Calculated properties

Task: estimate the r2SCAN+rVV10 result for Ti2Ni2Cu2InAl (space group P-4m2).
Answer: ΔHf -0.40 eV/atom

Q: What does SevenNet-0 (machine-learned potential) give for Nb9Fe2Ru (space group C2/m) (-1% biaxial strain in the (001) plane)?
A: The average volume per atom is 16.8 Å^3/atom.

Task: estimate the PBEsol+SOC result for Ti3TaSn2 (space group P-3m1).
Answer: near-Fermi-level density of states (DOS, window half-width ≈ 0.2 eV) 0.771 states/eV per atom

Q: What does r2SCAN meta-GGA give for In3AlSbAs3 (space group Pmm2)?
A: The CBM effective mass is 0.03 m_0.

Task: estimate the vdW-DF2 result for IrPSe (space group P213).
Answer: elastic stiffness coefficient c44 76.87 GPa, Poisson's ratio (Hill) 0.217, longitudinal wave velocity of the polycrystalline aggregate 5.304 km/s, isotropic aggregate VS 3.189 km/s and Debye temperature ΘD from the average sound velocity 396.9 K

Q: What does PET-MAD-S 1.6 (machine-learned potential) give for Pt3Ag2Cu (space group P-3m1) (-1% uniaxial strain along [11-20])?
A: The lowest zone-centre optic mode frequency (negative when imaginary) is 28.82 cm-1.

Task: estimate the r2SCAN meta-GGA result for CaSO4 (space group Pmn21).
Answer: theoretical energy band gap 6.75 eV

Q: What does DFT-LDA give for 2H-ScCuO2 (space group P63/mmc)?
A: The average volume per atom is 12.2 Å^3/atom.
Measurements on ScCuO2 (P63/mmc) find a volume of 12.74 Å³/atom (290 K, diffraction).

Q: What does BEEF-vdW give for Cs2CdSnBr6 (space group Fm-3m)?
A: The polycrystalline shear modulus in the Voigt-Reuss-Hill approximation is 9.55 GPa, the Young's modulus (Voigt–Reuss–Hill average) is 24.86 GPa, the elastic stiffness coefficient c11 is 37.78 GPa, the elastic stiffness coefficient c12 is 12.48 GPa and the elastic stiffness coefficient c44 is 7.90 GPa.

Task: estimate the PET-MAD-S 1.6 (machine-learned potential) result for ZrNbAl2Ga2 (space group Imm2).
Answer: B0 129 GPa

Task: estimate the r2SCAN+rVV10 result for SrCr2C2 (space group I4/mmm) (-0.5% biaxial strain in the (001) plane).
Answer: average volume per atom 14.2 Å^3/atom

Task: estimate the r2SCAN+rVV10 result for Sc3BiSeTe5 (space group Cm) (+2% biaxial strain in the (100) plane, other dimensions held) (remark: without LO-TO splitting).
Answer: maximum zone-center phonon frequency (no LO-TO splitting) 249 cm-1

Task: estimate the GGA-PBEsol result for Cu3AuAg8 (space group C2/m).
Answer: average volume per atom 15.4 Å^3/atom

Task: estimate the HSEsol result for Ca5MgTe6 (space group P31m).
Answer: theoretical energy band gap 2.72 eV

Q: What does r2SCAN meta-GGA give for AlInV2O8 (space group C2/m)?
A: The average nearest-neighbor distance around In (CN = 6) is 2.178 angstrom and the average nearest-neighbor distance around Al (CN = 6) is 1.908 angstrom.

Q: What does r2SCAN+D3(BJ)-ATM give for Ta4Rh3Au5 (space group Cm)?
A: The near-Fermi-level density of states (DOS, window half-width ≈ 0.4 eV) is 0.636 states/eV per atom and the ΔH_mix relative to TaRh2 (Cmcm) and TaAu2 (Cmcm) is 21.84 meV per atom.

Q: What does r2SCAN meta-GGA give for TiNbGaAl (space group Pmmm) (-1% biaxial strain in the (100) plane)?
A: The near-Fermi-level density of states (DOS, window half-width ≈ 0.2 eV) is 0.502 states/eV per atom, the ⟨vF⟩ is 5.234 10⁵ m/s, the total energy per atom referenced to zero strain is 1.034 meV per atom and the average in-plane stress (tensile positive) is -1.522 GPa.

Q: What does HSE06 hybrid DFT give for Cs3K2AuSb2 (space group R-3m) (+2.4% biaxial strain in the (0001) plane)?
A: The theoretical energy band gap is 1.46 eV.

Q: What does PBEsol+DMFT give for FeB (space group Cmcm)?
A: The largest persistent d-electron local moment in the paramagnet is 0.981 Bohr magnetons, the maximum equal-time d-shell moment is 1.925 Bohr magnetons and the mass enhancement factor is 2.733.

Task: estimate the BEEF-vdW result for Sr2Cu2In (space group Immm) (remark: doubtful: it includes the strain energy of another functional's geometry).
Answer: ΔHf -0.23 eV/atom

Q: What does mTASK give for AgAlCl3Br (space group P1) (remark: doubtful)?
A: The orientationally averaged effective hole mass (harmonic average) is 3.577 m_0.

Q: What does PBEsol+DMFT give for ZrTiPd (space group P4/nmm) (-0.8% biaxial strain in the (001) plane)?
A: The largest persistent d-electron local moment in the paramagnet is 0.141 Bohr magnetons, the maximum equal-time d-shell moment is 1.664 Bohr magnetons and the mass enhancement factor is 1.081.

Q: What does OFR2 give for Nb4Ta3TiSi4 (space group C2/m) (remark: doubtful: it includes the strain energy of another functional's geometry)?
A: The ΔH_mix relative to NbTiSi (I4/mmm) and NbTaSi (I4/mmm) is -4.312 meV per atom.

Task: estimate the r2SCAN meta-GGA result for ordered PbS0.8Se0.2 (space group I4/mmm).
Answer: average volume per atom 27.2 Å^3/atom